CsAlTiO4 (Imm2, no. 44) was studied in r²SCAN, where its formation energy from the elements equals -3.08 eV per atom.

BeSnSb2 (I-42d, no. 122) was studied in r2SCAN+rVV10, where its V/N equals 27.8 Å³/atom.

SrCu2GeS4 (P3221, no. 154) was studied in DD-r2SCANH with spin-orbit coupling, where its DD-r²SCANH Eg(min. direct) − Eg(fundamental) equals 0.10 eV.

FeGa2F9 (P-3c1) was studied in r2SCAN+rVV10, where its ρ_calc equals 4.44 g/cm³, its energy above the convex hull of competing phases equals 9 meV atom⁻¹ and its E_coh per atom equals 4.42 eV per atom.

As measured, Sb2Se3 (Pnma) has a volume of 27.09 Å³/atom (diffraction). Within rev-vdW-DF2, rhombohedral Sb2Se3 is found to have a V/N of 27.1 Å³/atom.

Within r²SCAN, the (111) DyTl surface (Pm-3m, no. 221) is found to have a vacuum work function of 3.65 eV.

Mo4N3 (C2/m, no. 12) was studied in r²SCAN, where its bulk modulus K equals 332 GPa.

Within r2SCAN+rVV10, a neutral Te vacancy in ZnBe4Te5 (I-4) is found to have a net moment change per monovacancy (ΔM_vac) of 0.00 Bohr magnetons.

Sr9Sn3N2 (P-3m1, no. 164) was studied in r2SCAN+rVV10, where its elongation of the equilibrium morphology equals 1, its flatness of the crystal's equilibrium form equals 1.121, its dominant facet family's share of the equilibrium crystal shape (ECS) area equals 29 %, its mean specific surface energy of the Wulff polyhedron equals 0.70 J m-2, its formation energy of a 5 nm nanoparticle equals -0.657 eV per atom and its Wulff crystal sphericity equals 0.94.

Within HSE, BeB2C2 (Pmmn, no. 59) is found to have a computed min. direct gap of 1.66 eV, a ρ_calc of 2.35 g/cm³ and an energy above the convex hull of competing phases of 30 meV atom⁻¹.

Within HSE06+D3, Li2SnTeO6 (Pnn2, no. 34) is found to have a total magnetic moment per atom of 0.00 Bohr magnetons per atom.

Within r²SCAN, the (001) surface of Mo4FeB3 (I4/mcm) is found to have a meta-GGA (r2SCAN) adsorption energy for *H of -0.87 eV, a ΔE_ads(OH) at the r²SCAN level of -1.65 eV and an atomic hydrogen adsorption energy minus OH adsorption energy from the r²SCAN meta-GGA of 0.78 eV.

HfTaC (Pnma) was studied in r2SCAN, with faces that a learned potential relaxed and DFT didn't, where its energy of formation of a 5 nm nanocrystal based on surface slabs optimised with an ML potential instead of DFT equals -0.333 eV per atom.

SrAl2Te4 (P4/nbm, no. 125) was studied in the study of doping limits (r2SCAN+rVV10, against HSE06's band edges), where its n-type doping limit below the CBM equals 0.02 eV, its lowest Fermi level attainable by p-type doping, referenced to the VBM equals 0.19 eV and its minimum of the electron and hole doping limits equals 0.02 eV.

Within r2SCAN, against HSE06's band edges, an interstitial Se atom in beta-MgMoO4 is found to have an EC − ED of 2.71 eV, an acceptor level above the VBM of 3.67 eV and an ionisation energy of the defect's deepest level with respect to the closer band edge of 2.49 eV.

SrLa2Sc2O7 (I4/mmm) was studied in HSE, where its computed band-gap energy equals 4.94 eV.

Within PBE0, ThZr15O32 (P1, no. 1) is found to have a computed band-gap energy of 6.15 eV.

ordered Fe3Ga0.5Al0.5 (Cmmm, no. 65) was studied in r²SCAN, where its formation energy from the elements equals -0.15 eV per atom.

KBi2CuS4 (Cmc21, no. 36) was studied in r²SCAN, where its bulk modulus K equals 30 GPa.

Ca2Pt2Ga (C2/c, no. 15) was studied in r²SCAN, where its total magnetic moment per atom equals 0.00 Bohr magnetons per atom.

TmPt2Si (Pnma, no. 62) was studied in r²SCAN, where its formation energy from the elements equals -1.27 eV per atom.

Within r2SCAN+rVV10, La3Zn9Al2 (Immm, no. 71) is found to have a V/N of 19.2 Å³/atom.

Within RPBE, the (001) Pd13Se2 surface (P-1, no. 2) (remark: on (001), next to Pd) is found to have an Ea(H2(g) dissociative adsorption, RPBE) of 0.01 eV, a dissociation barrier of adsorbed H2 (RPBE) of 0.21 eV, a H2 dissociation TS energy (RPBE) of 0.01 eV and an E_ads(dissociated H2, adjacent fragments, RPBE) of -0.47 eV.

Within r²SCAN, Y4Ti3GeO14 (R-3m) is found to have an elastic shear modulus of 115 GPa and a Young's modulus of 290 GPa.

ordered BiTe0.5S2.5 (P21/m, no. 11) (scheme: MBD-FI, parts: layers) was studied in HSE06+MBD-FI (on r2SCAN+rVV10's structures), where its HSE06+MBD-FI exfoliation energy equals 24.6 meV/Å^2.

Within HSE06+D3, CuBeGaSe3 (Cm) is found to have a computed band-gap energy of 1.98 eV.

Within r2SCAN+rVV10, the (01-12) SrGa2Sb2O7 surface (R32, no. 155) (remark: perhaps lowered by a distortion) is found to have a surface energy of 0.89 J m-2.

Within r²SCAN, the (103) surface of WCr2 (I4/mmm) is found to have a surface energy of 3.02 J m-2.

Sc2N (R-3m, no. 166) was studied in GGA-PBEsol, where its elastic shear modulus equals 60 GPa and its Young's modulus equals 152 GPa.

Within HSE, Al5C3N (P63/mmc) is found to have a computed min. direct gap of 3.07 eV.

Within an optimally tuned hybrid with spin-orbit coupling, LaGeS3 (P21/c, no. 14) is found to have a computed band-gap energy of 3.22 eV.

Within HSE, GeSiTe3 (P-31m, no. 162) is found to have a ρ_calc of 5.33 g/cm³ and an energy above the convex hull of competing phases of 49 meV atom⁻¹.